| formula | space group | case | method | remark | result | measured |
|---|---|---|---|---|---|---|
| CdSe | - | sheet | DFT-PBEsol | - | E$_{vac}$ − E$_{CBM}$ 4.7 eV | - |
| SnRh$_2$V | I4/mmm, tetragonal | -0.5% biaxial strain in the (001) plane | DFT-PBEsol | - | magnetic moment 0.3 Bohr magnetons per atom | - |
| CsCl-type CsBr | Pm-3m | +1.2% biaxial strain in the (110) plane | HSE06@PBE | - | calculated energy gap 5.7 eV | unstrained CsBr (Pm-3m): band gap = 7.3 eV |
| ReMo$_2$NbS$_8$ | - | ultrathin sheet, +3% biaxial strain in its plane | DFT-PBEsol | - | hole conductivity effective mass (directional harmonic mean) 2.857 m_e; ΔE vs. the undeformed cell 24.75 meV per atom; mean in-plane 2D stress (positive = tensile) 4.533 N/m | - |
| PtS$_2$ | Pa-3, cubic | - | MACE-MPA-0 (machine-learned potential) | doubtful: it includes the strain energy of another functional's geometry | total energy relative to the octahedrally coordinated 1T polytype 261.6 meV per atom | - |
| SnPtS2Te2 | Cm | - | DFT-PBEsol | - | average volume per atom 26 Å3/atom | - |
| CoAl3 | P4/mmm | +2.4% biaxial strain in the (001) plane | DFT (LDA) | without LO-TO splitting | highest-frequency Γ mode without LO–TO splitting 320 cm-1 | - |
| HgZn4S4Se | R3m | - | DFT-PBEsol | - | average volume per atom 21 Å3/atom | - |
| Ge2Si3 | Cm | -3% biaxial strain in the (010) plane | Tersoff (force field) | - | ΔE vs. the undeformed cell 23.95 meV per atom; mean in-plane normal stress in the tension-positive convention -6.303 GPa | - |
| ZrHfN$_2$ | P4/mmm, tetragonal | - | DFT-PBE | - | Θ$_D$ (elastic) 550.2 K | - |
| YLaC$_2$I$_2$ | Cm, monoclinic | +2.4% biaxial strain in the (001) plane | vdW-DF-cx | - | density of states within about 0.2 eV of the Fermi energy 0.303 states/eV per atom; ΔE vs. the undeformed cell 7.561 meV per atom; mean in-plane normal stress in the tension-positive convention 1.881 GPa | - |
| Co$_8$Ti$_6$Be$_{15}$ | Fm-3m, cubic | - | DFT-PBE | - | maximum local spin moment 0.000 μ_B | - |
| Re₂SSeTe₂ | P3m1, trigonal | - | rVV10 | - | density of states within about 0.2 eV of the Fermi energy 0.922 states/eV per atom | - |
| NbMo3 | Cmmm | - | SevenNet-l3i5 (machine-learned potential) | - | formation energy per atom -0.1 eV/atom | - |
| InGaSe3 | P63/mmc | - | DFT-r2SCAN | - | Hill shear modulus 21.25 GPa; Young's modulus (Voigt–Reuss–Hill average) 57.44 GPa; elastic stiffness c11 89.30 GPa; elastic stiffness c12 68.66 GPa; elastic stiffness c13 36.97 GPa; elastic stiffness c33 116.3 GPa | - |
| B3 AgBr | - | +0.5% biaxial strain in the (001) plane | DFT-PBE | - | hole conductivity effective mass (directional harmonic mean) 0.582 m_e; ΔE vs. the undeformed cell 0.057 meV per atom; mean in-plane normal stress in the tension-positive convention 0.062 GPa | unstrained AgBr (Fm-3m): hole mass = 1.71 m_e (single crystal, polaron mass; one of two values from band anisotropy, cyclotron resonance) |
| Sn$_3$CaO$_4$ | - | ultrathin sheet, +2% biaxial strain in its plane | HSE06@PBE | doubtful | ionization energy 5.7 eV | - |
| RuPbS$_4$ | Cmmm, orthorhombic | - | MACE-MPA-0 (machine-learned potential) | - | average volume per atom 23 Å3/atom | - |
| Ge3Si5 | Amm2 | -1.6% uniaxial strain along [010] | DFT (LDA) | without LO-TO splitting | highest-frequency Γ mode without LO–TO splitting 484 cm-1 | - |
| w-BN | - | - | DFT-r2SCAN | - | Hill shear modulus 403.9 GPa; Young's modulus (Voigt–Reuss–Hill average) 901.3 GPa; elastic stiffness c11 974.8 GPa; elastic stiffness c12 134.2 GPa; elastic stiffness c13 59.40 GPa | BN (cubic, F-43m): shear modulus = 405 GPa (polycrystal, 298 K); BN (hexagonal, P63/mmc): Young's modulus = 33.8 GPa (ceramic, 298 K, hot-pressed, perpendicular to pressing direction) |
| PtCoFe | I4mm, tetragonal | - | revTPSS | - | density of states within about 0.2 eV of the Fermi energy 0.861 states/eV per atom; Fermi-surface average of v$_F$ 3.528 10⁵ m/s; spin polarisation of the electronic states near the Fermi level -60.65 %; maximum local spin moment 2.882 μ_B | - |
| AlInSb$_2$ | R3m, rhombohedral | +2.25% shear strain between [1-100] and [0001] | DFT-PBE | - | calculated energy gap 0.2 eV | - |
| Ga$_2$Ni$_3$Ti$_3$B | Amm2, orthorhombic | +2% biaxial strain in the (001) plane | DFT (LDA) | - | density of states within about 0.2 eV of the Fermi energy 0.799 states/eV per atom | - |
| NaCl | - | at 3 GPa | DFT-PBE | - | calculated direct band gap 5.435 eV | NaCl (NaCl structure, Fm-3m) at ambient pressure: band gap = 8.6 eV |
| FeLaGe | P-62m, hexagonal | - | DFT-PBEsol | - | magnetic moment 0.8 Bohr magnetons per atom | - |
| TaFeSe$_4$ | - | ultrathin sheet | DFT-PBE | - | density of states within about 0.2 eV of the Fermi energy 0.286 states/eV per atom; in-plane ⟨Y$_{2D}$⟩ 75.55 N/m | - |
| AlGaPSb | I-4m2, tetragonal | - | PET-OMAD-S (machine-learned potential) | - | Hill shear modulus 33.36 GPa; Young's modulus (Voigt–Reuss–Hill average) 85.08 GPa; Γ-point frequency of the computational cell's topmost phonon branch 379.8 cm-1; relative energy vs. Pmm2 ordering -0.974 meV per atom; Poisson's ratio from the Hill-averaged bulk and shear moduli 0.275; Vickers hardness H$_V$ from an empirical formula 5.038 GPa | - |
| Hg$_2$STe | P-4m2, tetragonal | on the lattice of Cd2STe | PBE+D3 | without LO-TO splitting | highest-frequency Γ mode without LO–TO splitting 216 cm-1 | - |
| Ge$_3$Si$_5$C$_4$ | P3m1, trigonal | at 4.5 GPa | rSCAN | doubtful: the k-mesh, or the interpolation on it, may be too coarse | density of states within about 0.4 eV of the Fermi energy 0.261 states/eV per atom | - |
| MoW$_3$Se$_8$ | P-6m2, hexagonal | - | r2SCAN+rVV10 | - | D$_{calc}$ 8.566 g/cc; average nearest-neighbor distance ⟨d$_{NN}$⟩ 2.530 Å; cell length a 3.301 Å; c 26.27 Å; average Se-site bond length (3 nearest neighbors) 2.530 Å | - |
| Cd$_2$MgTe$_3$ | P3m1, trigonal | - | GW (G₀W₀@LDA) | - | calculated direct band gap 1.804 eV | - |
| MgNaAs | P4/nmm, tetragonal | - | SevenNet-0+D3(BJ) (machine-learned potential) | without LO-TO splitting | highest-frequency Γ mode without LO–TO splitting 287 cm-1 | - |